First-principles data

Task: estimate the GFN1-xTB (tight binding) result for zinc-blende GeC [F-43m] (-2.25% biaxial strain in the (110) plane).
Answer: volume 12.0 Å³/atom

Task: estimate the rVV10 result for 2H-WTe2 [P63/mmc].
Answer: volume 26.6 Å³/atom

Q: What does LDA give for 3C-SiC?
A: The volume is 10.2 Å³/atom.
Experiment gives it a volume of 10.35 Å³/atom (diffraction).

Q: What does LDA give for hcp Cu?
A: The volume is 11.0 Å³/atom.
Experimentally, Cu (Fm-3m) has a volume of 11.81 Å³/atom (diffraction).

Q: What does PBEsol give for ordered Si0.5Ge0.5 [Pmna]?
A: The volume is 21.3 Å³/atom.

Q: What does PBE give for ScCuS2 [Pmn21]?
A: The volume is 21.1 Å³/atom.
As measured, ScCuS2 (P3m1) has a volume of 18.40 Å³/atom (diffraction).

Q: What does PET-MAD-S 1.6 (machine-learned potential) give for NbZrPb2O6 [P4/mmm]?
A: The volume is 13.8 Å³/atom.

Q: What does PBE give for SnHfSr2O6 [Fm-3m]?
A: The volume is 14.0 Å³/atom.

Q: What does Stillinger-Weber (force field) give for ordered Zn0.25Cd0.75S [Amm2] (Imm2 order)?
A: The volume is 23.5 Å³/atom.

Q: What does PBEsol give for Nb3TiO8 [Immm]?
A: The volume is 11.3 Å³/atom.

Task: estimate the MS2 result for Zr2HfCo6Si6 [C2/m].
Answer: volume 13.2 Å³/atom

Task: estimate the LDA result for HgNiF3 [Pm-3m] (spins alternating (001) planes).
Answer: volume 12.0 Å³/atom

Q: What does AM05 give for Ta3LaPb3O12 [R3m]?
A: The volume is 13.2 Å³/atom.

Task: estimate the CHGNet 0.3.0+D3(BJ) (machine-learned potential) result for ordered Mo0.75W0.25Se2 [Pmm2] (+0.75% biaxial strain in the (010) plane).
Answer: volume 20.0 Å³/atom

Task: estimate the LDA result for PAs [R3m] (remark: doubtful: it relaxed to a cell whose proportions differ from the given one's by over 8%).
Answer: volume 17.9 Å³/atom

Task: estimate the PET-MAD-S 1.6 (machine-learned potential) result for Zr2HfN3 [P-3m1].
Answer: volume 12.0 Å³/atom

Q: What does GFN1-xTB (tight binding) give for fluorite-type CoSi2 [Fm-3m]?
A: The volume is 13.7 Å³/atom.
As measured, CoSi2 (Fm-3m) has a volume of 12.87 Å³/atom (diffraction).

Task: estimate the rev-vdW-DF2 result for ordered Sn0.5Ge0.5O [I4mm].
Answer: volume 16.2 Å³/atom

Task: estimate the PBE result for GeBi2S2Te2 [I-4m2].
Answer: volume 28.7 Å³/atom

Task: estimate the PBEsol+D3(BJ) result for sphalerite-type CdTe.
Answer: volume 33.2 Å³/atom
When it is measured, the volume is 34.01 Å³/atom (diffraction).

Q: What does PBE give for ordered Hf0.5Zr0.5Ni3 [P-6m2]?
A: The volume is 13.1 Å³/atom.

Q: What does r²SCAN+rVV10 give for Mo4S3Te5 [Cm] (-1.2% uniaxial strain along [010])?
A: The volume is 22.9 Å³/atom.

Q: What does PBE give for Cu2InAlS4 [I-4] (-2% biaxial strain in the (001) plane)?
A: The volume is 19.9 Å³/atom.

Task: estimate the BKS (force field) result for SiO2 [Fddd].
Answer: volume 13.8 Å³/atom
When SiO2 (P3221) is measured, the volume is 12.54 Å³/atom (diffraction).